DFT results

Formula & Space group & System & Functional & Remark & Result & measured \\
\hline
ZrGe & Cmcm & - & DFT (PBEsol) & without LO-TO splitting & highest Γ-point phonon frequency 255 cm^-1 & - \\
Mo2PtCo & Pmm2 & - & optPBE-vdW & - & formation energy from the elements -0.14 eV/atom & - \\
FeScBa$_{2}$O$_{6}$ & Fm-3m & - & r²SCAN-L & not the ground state & maximum site-projected spin moment 2.247 μ_B & - \\
HgCa$_{2}$O$_{2}$Cl$_{2}$ & C2/m & - & DFT (PBEsol) & - & bulk modulus K 48 GPa & - \\
NbNi2 & Fd-3m & - & SCAN & - & theoretical band gap E$_{g}$ 0.00 eV & - \\
ZnAu$_{2}$SiO$_{4}$ & I-4 & - & DFT (PBEsol) & - & frequency of the lowest Γ-point optical mode (negative values denote imaginary frequencies) -114.0 cm^-1 & - \\
CoBaO$_{2}$ & Cmcm & - & MACE-MPA-0 (machine-learned potential) & doubtful: it relaxed to a cell whose proportions differ from the given one's by over 8% & G$_{VRH}$ 29.44 GPa; E$_{Hill}$ 76.97 GPa; ν$_{H}$ 0.307; longitudinal sound speed in the polycrystalline material 4.404 km s⁻¹; v$_{t}$ (polycrystal) 2.323 km s⁻¹; Debye temperature from elastic wave velocities 298.6 K & - \\
RhNbTaTi & F-43m & - & HSEsol & doubtful & average Fermi velocity 3.292 10⁵ m/s & - \\
ordered TiGe$_{0.5}$Si$_{0.5}$ & Pmma & - & HSE12+SOC & - & volume per atom 17.2 Å3/atom & - \\
YSbO$_{3}$ & R3m & - & HSE06 hybrid DFT & - & volume per atom 17.8 Å3/atom & - \\
K3Ga3SeS2Te3 & P1 & - & rVV10 & - & frequency of the lowest Γ-point optical mode (negative values denote imaginary frequencies) 57.95 cm^-1 & - \\
Bi$_{3}$AsS$_{3}$Te$_{3}$ & Pm & on the lattice of Bi3SbS3Te3 & HSE06+D3(BJ) & - & theoretical direct band gap 0.678 eV & - \\
Pt$_{3}$Rh & I4/mmm & - & vdW-DF2 & - & N(E) within ~0.2 eV of E$_{F}$ 2.243 states/eV per atom; average Fermi velocity 2.866 10⁵ m/s & - \\
TlKSi & P-6m2 & - & HSE06 hybrid DFT & doubtful: it includes the strain energy of another functional's geometry & formation energy from the elements 0.12 eV/atom & - \\
SnHgAg$_{2}$S$_{2}$Se$_{2}$ & Fmm2 & - & DFT (PBEsol) & - & G$_{VRH}$ 14.24 GPa; E$_{Hill}$ 39.45 GPa; ν$_{H}$ 0.385; longitudinal sound speed in the polycrystalline material 3.518 km s⁻¹; v$_{t}$ (polycrystal) 1.522 km s⁻¹; Debye temperature from elastic wave velocities 173.8 K & - \\
CsCl-type CoTi & - & +2% biaxial strain in the (110) plane & MEAM (force field) & - & frequency of the lowest Γ-point optical mode (negative values denote imaginary frequencies) 286.1 cm^-1 & - \\
Ti6N & P-31m & +0.5% biaxial strain in the (0001) plane & PET-OMat-S (machine-learned potential) & without LO-TO splitting & highest Γ-point phonon frequency 539 cm^-1 & - \\
ordered Mg$_{0.5}$Zn$_{0.5}$Se$_{0.5}$S$_{0.5}$ & P1 & -2.4% biaxial strain in the (001) plane & HSE06 hybrid DFT & - & theoretical direct band gap 2.871 eV & - \\
InAl3N2As2 & P3m1 & - & HSE12s & - & volume per atom 17.3 Å3/atom & - \\
NiCaSi$_{2}$ & R-3m & - & MS1 & - & N(E) within ~0.2 eV of E$_{F}$ 0.277 states/eV per atom; average Fermi velocity 7.329 10⁵ m/s & - \\
GaCuGe & F-43m & - & r2SCAN meta-GGA & without LO-TO splitting & highest Γ-point phonon frequency 192 cm^-1 & - \\
Si & Cmmm & - & HSE06 hybrid DFT & - & volume per atom 14.8 Å3/atom & Si (Fd-3m): volume = 20.02 Å³/atom (300 K, diffraction) \\
Cr$_{2}$SiMoC$_{4}$ & P3m1 & - & DFT (PBEsol) & - & frequency of the lowest Γ-point optical mode (negative values denote imaginary frequencies) 54.93 cm^-1 & - \\
Zr$_{2}$HfS$_{4}$Se$_{2}$ & P-3m1 & - & optB88-vdW & - & average electron effective mass 0.55 m0 & - \\